Calculated properties

1. antifluorite K2S: DFT (LDA) volume 31 Å³/atom [experiment: volume 33.65 Å³/atom (diffraction)]
2. Co (space group Fm-3m), -1.5% strain applied along the [110] axis: optB88-vdW magnetic moment 1.6 μB/atom [experiment: unstrained Co (fcc, Fm-3m): saturation moment per atom 1.7 μB (approximate value)]
3. MgZn5S6 (space group Cm), at 6 GPa: PBE0@PBE calculated smallest direct gap 4.441 eV
4. K2BiSbF12 (space group Cmmm), +3% uniaxial strain along [100]: PET-OMAD-S (machine-learned potential) energy relative to the unstrained cell 1.051 meV/atom, uniaxial stress, positive in tension 0.624 GPa
5. LiVF3 (space group R-3), +1% biaxial strain in the (0001) plane: DFT-PBEsol (remark: doubtful) hole mass (harmonic mean over directions) 6.243 m_e
6. LaBiTi2O6 (space group P4/mmm), at 12 GPa: LAK calculated band gap 0.0 eV
7. GeSi3 (space group Pm): DFT (r2SCAN) calculated smallest direct gap 0.842 eV
8. InBNSb (space group Cm): DFT-PBE mean distance from the B site to its first shell of neighbours 1.333 Å
9. ordered Ge0.125Si0.875 (space group R3m): DFT-PBEsol formation energy 0.0 eV/atom
10. In3Al3P3Sb2As (space group Amm2): PBE+D4 (remark: doubtful: it includes the strain energy of another functional's geometry) formation energy -0.2 eV/atom
11. Sn2OF2 (space group C2/m), -0.5% equibiaxial strain in (001): DFT (LDA) electron effective mass 0.76 m_e
12. ω-Ti: PW91 volume 17 Å³/atom [experiment: Ti (P63/mmc): volume 17.66 Å³/atom (diffraction)]
13. SnFeAs2O8 (space group C2/m): DFT (r2SCAN) largest spin moment on one atom 3.670 μB
14. fluorite-type CoSi2 (space group Fm-3m), -1.5% biaxial strain in the (111) plane, other dimensions held: DFT (LDA) (remark: without LO-TO splitting) highest zone-center phonon 376 cm-1
15. SiO2 (space group I4/mcm): PBE+D3(BJ) lowest optical phonon at the zone centre (negative if imaginary) 189.3 cm⁻¹, mean electronic relative permittivity 2.582 [experiment: SiO2 (phase not stated): electronic permittivity 2.3 (square of refractive index)]
16. ordered NaTa0.5Nb0.5O3 (space group R3): AM05 calculated smallest direct gap 2.626 eV
17. Sn3N4 (space group I-43d): DFT-PBE (remark: doubtful: it includes the strain energy of another functional's geometry) formation energy 0.4 eV/atom
18. beta-PbO2: PET-OMat-S (machine-learned potential) volume 15 Å³/atom [experiment: volume 13.88 Å³/atom (diffraction)]
19. GeSi2N4 (space group Pm), at 15 GPa: PET-OMat-S (machine-learned potential) volume 11 Å³/atom
20. AlB4As5 (space group R3m): PET-MAD-S 1.6 (machine-learned potential) formation energy -0.1 eV/atom
21. Fe3RhN (space group Pm-3m), +1.6% biaxial strain in the (111) plane: DFT (r2SCAN) density of states within about 0.2 eV of the Fermi level 0.622 states/eV per atom, spin polarisation near the Fermi level -78.60 %, largest spin moment on one atom 2.938 μB
22. ordered InGa0.5Al0.5O3 (space group R3): revPBE (remark: doubtful: it includes the strain energy of another functional's geometry) formation energy -1.8 eV/atom
23. CdCaAsI (space group Pmm2), under 1 GPa pressure: GLLB-SC (remark: doubtful) hole mass (harmonic mean over directions) 1.848 m_e
24. NiFeMn (space group Imm2), +1.2% equibiaxial strain in (001): DFT-PBEsol (remark: doubtful) mean Fermi velocity 2.171 10⁵ m/s, energy relative to the unstrained cell 5.218 meV/atom, mean in-plane stress, positive in tension 6.851 GPa